Calculated properties

[PBE] NbZrCN (P4mm, #99), uniaxial [001] strain of -3%: average transverse strain = 0.454 %
[PET-OMAD-S (machine-learned potential)] TaGe (F-43m, #216): elastic tensor component C11 = 113.8 GPa, elastic tensor component C12 = 94.11 GPa, elastic tensor component C44 = -0.72 GPa
[PBE] CdPdO2 (P4/mmm): atomic volume = 13.0 Å3/atom
[r2SCAN] PbBr2 (P4_2/mnm, #136): hole effective mass (harmonic mean over directions) = 0.953 m_0
[PBEsol] Li2SbNbO6 (R-3, #148) (remark: without LO-TO splitting): highest-frequency Γ mode without LO–TO splitting = 831 cm^-1
[PBEsol] CoFeLa2O6 (P-1, #2): largest local magnetic moment (spin contribution) = 3.532 μ_B
[PBE+D3(BJ)] WS2 (P63/mmc), at 3 GPa: atomic volume = 16.6 Å3/atom [experiment: WS2 (P63/mmc) at ambient pressure: volume 17.68 Å³/atom (diffraction)]
[PBE] CuCo5O8 (F-43m): magnetization M = 0.27 μ_B/atom
[HSE06@PBE] MgSiO3 ilmenite: calculated minimum direct band gap = 8.082 eV [experiment: MgSiO3 (enstatite, Pbca): band gap 8.8 eV (300 K, normal-incidence specular reflectance)]
[r2SCAN] Cr3VF12 (I4/mmm, #139): largest local magnetic moment (spin contribution) = 2.830 μ_B
[revPBE] TaYO4 (P2_1, #4), -1% biaxial strain parallel to (001): me* = 1.45 m_0
[r2SCAN] NiZn3Br8, two-dimensional crystal: mean nearest-neighbour (NN) spacing = 2.585 Å, thickness d from the bottommost to the topmost atom = 2.969 Å, a = 7.459 Å, avg. NN distance at the Ni site (6 neighbors) = 2.564 Å
[r2SCAN] ordered Zr0.5Hf0.5PCl, two-dimensional crystal: mean nearest-neighbour (NN) spacing = 2.569 Å, thickness d from the bottommost to the topmost atom = 3.011 Å, a = 3.707 Å, unit-cell edge length b = 6.423 Å, avg. NN distance at the Hf site (6 neighbors) = 2.608 Å
[LDA (VWN)] L12 Pt3Mn: near-Fermi-level density of states (DOS, window half-width ≈ 0.2 eV) = 0.871 states/eV per atom, mean Fermi speed = 3.851 10⁵ m/s, DOS spin polarization near EF = 33.97 %, largest local magnetic moment (spin contribution) = 3.605 μ_B [experiment: ordered moment 3.6 μB (for Mn)]
[PBEsol] NbSi3C2Ge2 (Amm2): near-Fermi-level density of states (DOS, window half-width ≈ 0.2 eV) = 0.335 states/eV per atom
[LAK] Mn3TeO6 (R3, #146): largest local magnetic moment (spin contribution) = 4.503 μ_B
[HSE06@PBE] BiSbS3, two-dimensional crystal, lattice fixed to that of BiSbSe3: calculated minimum direct band gap = 1.750 eV
[HSE06] CuAu-ordered AlInAs2 (P-4m2): calculated band gap = 1.40 eV
[PBEsol] VAlTe4, two-dimensional crystal (remark: not the ground state): magnetization M = 0.16 μ_B/atom
[LDA] InNaI4 (P3m1, #156): near-Fermi-level density of states (DOS, window half-width ≈ 0.2 eV) = 0.506 states/eV per atom, G_VRH = 4.50 GPa, E_VRH = 12.75 GPa, elastic tensor component C11 = 30.30 GPa, elastic tensor component C12 = 23.60 GPa, elastic tensor component C13 = 21.65 GPa
[SevenNet-0 (machine-learned potential)] Cu2AsF (P-4m2, #115) (remark: doubtful: it relaxed to a cell whose proportions differ from the given one's by over 8%; without LO-TO splitting): highest-frequency Γ mode without LO–TO splitting = 349 cm^-1
[MACE-MPA-0 (machine-learned potential)] gamma-Ge2SiN4: energy difference with respect to the Imma (form 1) structure = 75.74 meV/atom
[PBE] Hf5C2N3 (C2/m, #12), -1.5% biaxial strain parallel to (001): atomic volume = 11.8 Å3/atom
[PBEsol] VSn3S8 (P2/m), -2.4% uniaxial strain along [010], other dimensions held: calculated band gap = 0.00 eV
[GFN1-xTB (tight binding)] W4S5Se3 (P3m1), -0.5% biaxial strain in the (0001) plane: atomic volume = 17.5 Å3/atom
[PET-MAD-S 1.6 (machine-learned potential)] MoWTaP3 (Amm2, #38), uniaxial [100] strain of -1.2%: ΔE vs. the undeformed cell = 2.377 meV/atom, uniaxial normal stress (compression negative) = -4.147 GPa
[PBEsol] monoclinic Nb6C5 (C2/m, #12): d_min(C–first shell) = 2.103 Å, longest center-to-vertex distance in the C coordination polyhedron = 2.252 Å
[r2SCAN+rVV10] GaBAsSb (R3m): E_form = 0.24 eV/atom
[MACE-MPA-0 (machine-learned potential)] MoCrTaC3 (P3m1, #156): atomic volume = 10.0 Å3/atom
[MS2] Bi2Cu3Ag3 (Pmm2, #25): near-Fermi-level density of states (DOS, window half-width ≈ 0.2 eV) = 0.381 states/eV per atom
[PBE] WCrO6 (P4/mmm), -1% biaxial strain in the (001) plane (remark: doubtful): largest local magnetic moment (spin contribution) = 0.098 μ_B, ΔE vs. the undeformed cell = 4.801 meV/atom
[PBE] In3Ag3Mg2 (P-6m2, #187), +1.2% biaxial strain parallel to (0001): a = 6.431 Å, unit-cell parameter c = 4.716 Å, calculated density = 7.045 g/cm^3, mean nearest-neighbour (NN) spacing = 2.985 Å, d_min(Mg–first shell) = 2.951 Å, longest center-to-vertex distance in the Mg coordination polyhedron = 3.216 Å